DFT results

1. monoclinic HfZr2TiO8 (space group P2), strained +2.25% in shear between [010] and [001]: r2SCAN (remark: doubtful) hole mass (harmonic mean over directions) 2.927 m_e
2. wurtzite AlP (space group P63mc): PBE shear modulus (Hill average) 45.70 GPa, Young's modulus (Hill average) 115.7 GPa, elastic constant C11 149.5 GPa, elastic constant C12 55.70 GPa, elastic constant C13 40.42 GPa
3. cubic TiMoCo4 (space group F-43m): revPBE density of states within about 0.2 eV of the Fermi level 1.847 states/eV per atom
4. CdZnS2 (space group P-4m2), P222 order: PBE lattice constant a 4.032 Å, lattice constant c 5.655 Å, density 4.370 g/cm³, mean distance to the nearest neighbour 2.422 Å
5. monoclinic IrMn (space group C2/m), ε_biax = +0.75% in the (001) plane: PBEsol net moment 0.00 μB/atom
6. monoclinic SnPtS4 (space group C2/m): PBE+D3(BJ) energy of formation -0.51 eV/atom
7. η2-AlCu (space group C2/m), +1.5% uniaxial strain along [001]: EAM (force field) volume 13.5 Å³/atom; vs observed: unstrained AlCu (C2/m): volume = 14.03 Å³/atom (diffraction)
8. monoclinic ordered Sn0.625Ge0.375 (space group Cm), Cm configuration, 50% heteroatomic pairs: MACE-MPA-0 (machine-learned potential) energy of formation 0.05 eV/atom
9. orthorhombic ZrGeO4 (space group Pmn2_1): SevenNet-0+D3(BJ) (machine-learned potential) lowest optical phonon at the zone centre (negative if imaginary) 97.22 cm⁻¹
10. La2PbS4 (space group I-42d): PBEsol volume 23.3 Å³/atom
11. monoclinic TiSiO4 (space group P2): PBE calculated smallest direct gap 3.859 eV
12. orthorhombic PbCd2S3 (space group Cmmm): PET-OMat-S (machine-learned potential) energy of formation -0.30 eV/atom
13. rhombohedral AgBiF4 (space group R-3m): HSE06@PBE calculated smallest direct gap 4.249 eV
14. orthorhombic Ta2TiNbO8 (space group Imm2): PBE energy of formation -2.72 eV/atom
15. monoclinic HfSn3O8 (space group P2/m), ε_biax = -1.2% in the (001) plane: PET-MAD-S 1.6 (machine-learned potential) energy relative to the unstrained cell 2.988 meV/atom, mean in-plane stress, positive in tension -3.298 GPa
16. hexagonal LiAuSe (space group P6_3/mmc), cell parameters taken from LiAuTe: PBE+D3(BJ) (remark: doubtful: it relaxed to a cell whose proportions differ from the given one's by over 8%) lowest optical phonon at the zone centre (negative if imaginary) -132.1 cm⁻¹
17. rhombohedral Si5C3Ge2 (space group R3m): LDA density of states within about 0.2 eV of the Fermi level 0.180 states/eV per atom
18. cubic VO2 (space group Fm-3m): PBEsol energy of formation -2.17 eV/atom; vs observed: VO2 (monoclinic, P21/c): formation enthalpy = -713.8 kJ/mol, or -2.466 eV/atom (298 K)
19. orthorhombic TiO2 (space group Pnma), ε_biax = +1% in the (010) plane: Buckingham (force field) (remark: doubtful: it relaxed to a cell whose proportions differ from the given one's by over 8%) energy relative to the unstrained cell 1.955 meV/atom, mean in-plane stress, positive in tension 1.985 GPa
20. cubic CdGa2S4 (space group Fd-3m), [001] axis strained uniaxially by -2.4%: r2SCAN volume 20.2 Å³/atom; vs observed: unstrained CdGa2S4 (I-4): volume = 22.37 Å³/atom (diffraction)
21. LaYPt4Ga4 (space group P4mm): PBEsol density 11.57 g/cm³, mean distance to the nearest neighbour 2.623 Å, lattice constant a 4.156 Å, lattice constant c 10.69 Å, mean distance from the Ga site to its first shell of neighbours 2.522 Å
22. rhombohedral PdPt (space group R-3m): LDA density 17.39 g/cm³, mean distance to the nearest neighbour 2.726 Å, lattice constant a 2.726 Å, lattice constant c 13.42 Å, mean distance from the Pt site to its 12 nearest neighbours 2.731 Å
23. trigonal Cd3Be3S5Se (space group P3m1): PBEsol elastic Debye temperature 313.1 K
24. rhombohedral Na2Nb3S6 (space group R32), [0001] axis strained uniaxially by -1%: PBEsol (remark: doubtful) density of states within about 0.4 eV of the Fermi level 0.291 states/eV per atom
25. cubic K3OCl (space group Pm-3m): PET-OMAD-S (machine-learned potential) volume 26.9 Å³/atom
26. trigonal MnPtTe2 (space group P-3m1): RPBE net moment 0.93 μB/atom
27. NbPBr (space group P-6m2), +1.5% biaxial strain in the (0001) plane: rev-vdW-DF2 (remark: doubtful) density of states within about 0.2 eV of the Fermi level 0.431 states/eV per atom
28. rhombohedral GaSbTe3 (space group R3m): PBE+D3(BJ) calculated band gap 0.00 eV
29. monoclinic ZnTiMoO6 (space group Cm): LDA mean distance from the Mo site to its 6 nearest neighbours 1.922 Å
30. Sc4Co7Ge6 (space group Im-3m), -0.8% uniaxial strain along [111]: rev-vdW-DF2 density of states within about 0.4 eV of the Fermi level 0.574 states/eV per atom
31. SnAs2Se2Te2, isolated sheet, cell parameters taken from SnSb2Se2Te2: LDA (remark: doubtful) density of states within about 0.2 eV of the Fermi level 0.112 states/eV per atom
32. rhombohedral CuInCr2Se6 (space group R3): SevenNet-0 (machine-learned potential) (remark: doubtful: it relaxed to a cell whose proportions differ from the given one's by over 8%) energy of formation -0.41 eV/atom